Simulation summary

- Ge2CO6 (C2), ε_biax = -1.6% in the (001) plane: HSE06@PBE computed smallest direct gap 5.875 eV
- ordered Ge0.5Si0.5O2 (Pc), uniaxially strained by +0.5% along [010]: HSE06@PBE computed smallest direct gap 6.214 eV
- tetragonal HfO2, +3% axial strain along [100] at fixed cross-section: HSE06@PBE computed smallest direct gap 6.411 eV; vs expt.: unstrained HfO2 (monoclinic, P21/c): smallest direct gap 5.61 eV (powder, 300 K, diffuse reflectance)
- SnSiS4 (P2): PBE+D3 computed smallest direct gap 1.457 eV
- Be2Zn3S4Se (R3m): PBEsol computed smallest direct gap 2.708 eV
- KGaSe2 (I-42d), ε_biax = +0.8% in the (001) plane: HSE06@PBE computed smallest direct gap 2.541 eV
- ordered Si0.5Ge0.5 (P3m1), ε_biax = +1.2% in the (0001) plane: WC computed smallest direct gap 0.487 eV
- SnCdO2 (P21/m), on the lattice of SnZnO2: PBE0@PBE computed smallest direct gap 2.150 eV
- PbSnSTe (R3m), at 2 gigapascals: GW (G0W0 from PBE) computed smallest direct gap 0.273 eV
- Bi2Te3 (R-3m), -0.75% biaxial strain in the (0001) plane: PBE+D3(BJ) computed smallest direct gap 0.277 eV; vs expt.: unstrained Bi2Te3 (R-3m): smallest direct gap 0.18 eV
- Ga2Al2SiO8 (C2/m), ε_biax = -0.8% in the (001) plane: PBEsol computed smallest direct gap 3.209 eV
- Pb6SSe4Te (P-6m2): PBE computed smallest direct gap 0.890 eV
- Cs4As3Cl3 (Cm), (001)-plane biaxial strain: +2%, cell clamped out of plane: HSE06@PBE computed smallest direct gap 1.032 eV
- AgCd2CCl (P4/mmm), strained +2.25% in shear between [100] and [001]: B3LYP computed smallest direct gap 2.025 eV
- Cu2InAlO4 (P-3m1): LDA computed smallest direct gap 1.338 eV
- Sn2ZrTiS8, free-standing 2D crystal: HSEsol computed smallest direct gap 1.523 eV
- Mg2SiGeO6 (R3), ε_biax = +1.5% in the (0001) plane: PBE0@PBE computed smallest direct gap 7.228 eV
- Sc2TaVO8 (I-4): PBE0 computed smallest direct gap 4.856 eV
- CsRbZrBr3I3 (C2): WC computed smallest direct gap 1.861 eV
- Ca2MgZn3O6 (R3), -2% biaxial strain in the (0001) plane: PBE+D3(BJ) computed smallest direct gap 1.760 eV
- ordered In0.5Ga0.5Se (R3m), ε_biax = -2.4% in the (0001) plane: PBEsol+D3(BJ) computed smallest direct gap 0.923 eV
- 2H-SiC (P63mc): PBE0@PBE computed smallest direct gap 5.728 eV; vs expt.: SiC (cubic, F-43m): smallest direct gap 6.0 eV (300 K)
- Zn6S5Se (P3m1): PBE computed smallest direct gap 1.569 eV
- AlNbC2 (P63mc): PBEsol computed smallest direct gap 0.416 eV